First-principles data

Formula & Symmetry & Case & Method & Computed energy gap [eV] & lab value \\
\hline
Al$_2$Sn$_2$O$_7$ & #15 & - & HSE06 hybrid DFT & 3.9 & - \\
Hf$_6$CoTe$_2$ & #189 & keeping the Hf$_6$CoSe$_2$ lattice & PBEsol+DMFT & 0.0 & - \\
La$_4$PtSe$_3$ & #65 & uniaxial [010] strain of +1% & GGA-PBEsol & 0.0 & - \\
Cu$_5$Al$_6$ & #71 & - & rev-vdW-DF2 & 0.0 & - \\
MgAl$_2$GeO$_6$ & #146 & - & HSE06 hybrid DFT & 6.5 & - \\
Fe5Sn & C2/m & spins ferromagnetic & HSE06 hybrid DFT & 0.0 & - \\
SrTaH$_7$ & #11 & P = 12 GPa & HSEsol & 1.6 & - \\
GeSe2 & P41212 & - & PBEsol0 & 2.7 & GeSe2 (amorphous): optical gap 2.24 eV (298 K, approximate) \\
ilmenite-type lithium niobate & #148 & shear strain of +5.4% between the [1$\bar{1}$00] and [0001] directions & TASK & 5.0 & unstrained LiNbO3 (R3c): optical gap 3.81 eV (optical absorption) \\
Pd$_2$CuSn & #225 & keeping the Ni$_2$CuSn lattice & r2SCAN meta-GGA & 0.0 & - \\
Ti$_2$NbCu$_{12}$ & #87 & P = 5 GPa & r2SCAN meta-GGA & 0.0 & - \\
tetragonal perovskite SRO & #140 & - & HSE12s & 0.0 & SrRuO3 (phase not stated): band gap 0 eV (metallic, no gap) \\
In$_3$Sc$_2$N$_5$ & #12 & - & HSE06 hybrid DFT & 2.4 & - \\
Ga$_2$Al$_3$P$_5$ & #8 & +1.5% strain along [100], no Poisson relaxation & HSE06 hybrid DFT & 2.3 & - \\
C12H4Br4Se2S4 & P-1 & - & r2SCANh & 0.3 & - \\
C$_{10}$H$_8$Cl$_2$CuI$_2$N$_2$ & #2 & uniaxial [100] strain of +1% & HSEsol & 2.9 & - \\